Simulation summary

AlGa3N2PAs (Cm, No. 8) by HSE06 -> energy of mixing from Ga4N2PAs and Al4N2PAs in the I-42m structure -3.947 meV/atom
Ag2ZnSiS4 (Pc, No. 7) by HSE06 -> lattice constant a 6.442 Å, lattice constant b 6.603 Å, lattice constant c 10.21 Å, density 4.292 g/cm³, mean distance to the nearest neighbour 2.264 Å, β of the conventional cell 128.8 ° [experiment: density = 4.366 g/cm³ (monoclinic, calculated from X-ray cell)]
NiAs-type vanadium monosulfide (P63/mmc, No. 194) by mBEEF -> volume 13.1 Å³/atom [experiment: volume = 14.21 Å³/atom (diffraction)]
nickel mononitride (NiN) (F-43m, No. 216) by LDA (VWN) -> density of states within about 0.2 eV of the Fermi level 0.895 states/eV per atom, mean Fermi velocity 4.881 10⁵ m/s
NaSrZnBi (F-43m, No. 216) by r2SCAN -> lowest optical phonon at the zone centre (negative if imaginary) 59.16 cm⁻¹
Pb2CdSnS4 (R-3m, No. 166) by r2SCAN -> formation energy -0.62 eV/atom
CuHg2GaS4 (I-42m, No. 121) by optPBE-vdW -> formation energy -0.41 eV/atom
Ca3Tl3SeS2Cl3 (Cm, No. 8), uniaxial strain ε = +2% along [100] by HSE06+BSE -> refractive index at 589 nm with excitons 2.514
HfMnAu4 (P4/mmm, No. 123), 4 GPa by HSE12s -> density of states within about 0.2 eV of the Fermi level 0.265 states/eV per atom, spin polarisation near the Fermi level 15.56 %, largest spin moment on one atom 4.594 μB
stannite Cu2HgSiTe4, uniaxial strain ε = +1.6% along [100] by PET-OMat-S (machine-learned potential) -> lowest optical phonon at the zone centre (negative if imaginary) 30.24 cm⁻¹
Zn2SnSiP4 (I-4, No. 82) by PBEsol+D3(BJ) -> volume 19.9 Å³/atom
FePtNi (I4mm, No. 107), +1.6% (110) biaxial strain by MS1 -> density of states within about 0.2 eV of the Fermi level 0.610 states/eV per atom, mean Fermi velocity 5.179 10⁵ m/s, spin polarisation near the Fermi level -41.04 %, largest spin moment on one atom 3.066 μB, energy relative to the unstrained cell 4.584 meV/atom, mean in-plane stress, positive in tension 3.523 GPa